Calculations on Cd3ZnS4 (space group P-43m) (at 300 K) with DFT (r2SCAN) yield a phonon frequency below which 50% of the heat is carried for a grain size of 100 nm of 50 1/cm and a phonon frequency below which 90% of the heat is carried for a grain size of 100 nm of 105 1/cm.

With DFT (r2SCAN), we obtain for Li4Be3(PO4)3Br sodalite a F_vib(50 K) of 99 meV per atom, a F_vib(100 K) of 98 meV per atom, a F_vib(200 K) of 92 meV per atom, a F_vib(298 K) of 81 meV per atom, a F_vib(600 K) of 17 meV per atom and a F_vib(1000 K) of -117 meV per atom.

Calculations on CuMgInTe3 (space group Cm) with r²SCAN+rVV10 and r²SCAN yield an elastic stiffness constant C46 of -4.5 GPa.

With DFT (r2SCAN), we obtain for BaSbAsO6 (space group P312) (at 600 K) a median phonon group velocity (heat-carrying modes, κ_max direction) of 2.3 km s⁻¹ and a median phonon scattering time for heat-carrying modes in the direction of best heat conduction of 4.5 ps.

Calculations on rhombohedral boron nitride with r²SCAN+rVV10 (remark: without LO-TO splitting) yield a maximum zone-center phonon frequency (no LO-TO splitting) of 1372 1/cm. As measured, it has a highest zone-centre phonon of 1366 cm⁻¹ (rhombohedral, ABC stacking, powder, Raman spectroscopy).

With HSE06+SOC, we obtain for free carriers (electrons) in Ba(AsF6)F (space group P-1) a Seebeck coefficient at 600 K and a carrier concentration of 1e+18 cm⁻³ of -571 uV/K, a Seebeck coefficient at 600 K and a carrier concentration of 1e+19 cm⁻³ of -374 uV/K, a Seebeck coefficient at 600 K and a carrier concentration of 1e+20 cm⁻³ of -187 uV/K and a Seebeck coefficient at 600 K and a carrier concentration of 1e+21 cm⁻³ of -53 uV/K.

With r²SCAN+SOC, we obtain for holes in FeP3 (space group P-1) (remark: The undoped crystal's own electrons and holes change the coefficient by 10 μV/K or more up to 10¹⁸ per cm³ at 600 K and up to 10¹⁹ at 900 K, and the second set's often at heavier doping and lower temperature too. Those values, of which some even have their sign reversed, hang on the gap, and on giving electrons and holes the same relaxation time. r2SCAN usually makes a gap too narrow) a Seebeck coefficient at 600 K and a carrier concentration of 1e+18 cm⁻³ of 711 uV/K, a Seebeck coefficient at 600 K and a carrier concentration of 1e+19 cm⁻³ of 538 uV/K, a Seebeck coefficient at 600 K and a carrier concentration of 1e+20 cm⁻³ of 341 uV/K and a Seebeck coefficient at 600 K and a carrier concentration of 1e+21 cm⁻³ of 158 uV/K.

With HSE06+SOC, we obtain for free carriers (electrons) in SrPtGe3 (space group I4mm) a Seebeck coefficient at 600 K and a carrier concentration of 1e+18 cm⁻³ of -6 uV/K, a Seebeck coefficient at 600 K and a carrier concentration of 1e+19 cm⁻³ of -6 uV/K, a Seebeck coefficient at 600 K and a carrier concentration of 1e+20 cm⁻³ of -6 uV/K and a Seebeck coefficient at 600 K and a carrier concentration of 1e+21 cm⁻³ of -7 uV/K.

With DFT (r2SCAN), we obtain for lanthanum oxysulphate (La2O2(SO4)) (space group C2/c) an ε_inf of 3.58, a vibrational part of the static dielectric constant of 11.0, a refraction index of 1.89, a double refraction of 0.074, a normal-incidence reflectance below the band gap of 0.095 and an optical polarizability of 13.7 Å³ per formula unit.

With DFT (r2SCAN), we obtain for AlIrF6 (space group R-3) an ε_inf of 2.58, a vibrational part of the static dielectric constant of 2.06, a refraction index of 1.61, a double refraction of 0.024, a normal-incidence reflectance below the band gap of 0.054 and an optical polarizability of 7.43 Å³ per formula unit.

With DFT (r2SCAN), we obtain for Heusler YCu2In (space group Fm-3m) a phonon energy at which the cumulative resistivity at 77 K reaches 50% of its total of 8.8 meV.

Calculations on BaP4Te2 (space group Pnma) (at 300 K) with r²SCAN+rVV10 yield a lattice thermal conductivity κ_L of an individual 100 nm crystallite along the a axis of 0.75 W/(m·K), an intragrain lattice thermal conductivity along b for a grain size of 100 nm of 4.1 W/(m·K) and a grain-interior phonon thermal conductivity parallel to c at 100 nm grain size of 0.72 W/(m·K).